Calculated properties

Dy6TlSi2 (space group Immm) was studied in r2SCAN, where its cell volume per atom equals 26.1 Å3/atom.

Within r2SCANh, BaGa2As2 (space group P2/m) is found to have a theoretical smallest valence-to-conduction band separation at the same k-point of 0.65 eV, a volumetric mass density of 5.47 g/cm³ and an energy above the convex hull of competing phases of 23 meV per atom. Experimentally, BaGa2As2 (phase not stated) has a density of 5.53 g/cm³ (200 K, calculated from X-ray cell).

Within r2SCAN, Sc7Cl12 (space group R3) is found to have a shear modulus of elasticity of 23 GPa and an E-modulus of 56 GPa.

Na2BaSnS4 (space group I-42m) was studied in HSE06, where its theoretical smallest valence-to-conduction band separation at the same k-point equals 3.64 eV and its theoretical electronic band gap Eg with SOC included equals 3.61 eV. Experimentally, Na2BaSnS4 (I-42d) has a band gap of 3.27 eV (powder). Experimentally, Na2BaSnS4 (tetragonal, I-42d) has a band gap of 3.27 eV (single crystal).

CaGaP (space group Cmcm) (temperature: 300, grain: 20) was studied in HSE06, where its four-phonon scattering fraction for heat-carrying phonons at room temperature (BTE, HSE06) equals 4.5 % and its Λ50 at room temperature (phonon BTE, HSE06) equals 32.8 nm.

Within a calculation of effective masses (r2SCAN on HSE06+D3's structure, without spin-orbit coupling), SiSe2 (space group I-42d) is found to have a separation ΔE between the top valence band and the next lower band at the hole band edge of 0.36 eV.

TlTeS (space group P2_1) was studied in HSE06, where its theoretical bandgap energy equals 1.18 eV.

Within derived from AMSET without the carriers' screening of phonons (r2SCAN's bands fitted to HSE06's, with spin-orbit coupling), and from the phonons' Boltzmann equation (r2SCAN), CaRh2O4 (space group Pnma) is found to have a peak n-type ZT at 900 K with the lattice thermal conductivity scaled from 300 K of 0.106.

Within r2SCAN, Sc2ReSi2 (space group C2/m) is found to have a volumetric mass density of 6.28 g/cm³, an energy above the convex hull of competing phases of 37 meV per atom, an atomization energy per atom of 5.71 eV atom⁻¹ and a DOS at the Fermi level of 0.45 per eV per atom.

E-phase TiNiSi was studied in Meep, on r2SCAN, where its extinction ratio of the wire-grid polariser at a wavelength of 248 nm equals 34.3 dB and its WGP transmittance at 248 nm equals 44 %.

Within r2SCAN, NiZr2N2 (space group I4/mmm) is found to have a bandwidth of hyperbolic dispersion of 0.00 eV, a chroma C* of 3, a lightness in CIE L*a*b* colour space of 66.1, an a* (CIE 1976 L*a*b*) of 0.00, a CIE 1976 colour parameter b* of 3 and a plasma energy (minimum over polarisation directions) of 3.54 eV.

Within revTPSS, MnFe4 (space group Fmmm) is found to have a largest atomic magnetic moment of 2.26 μ_B, a saturation magnetic polarisation Js of 2.02 T, a modulus of the electron spin polarization P(EF) of 48 % and an energy of the lowest non-ferromagnetic order relative to the ferromagnetic state of 7 meV per magnetic atom.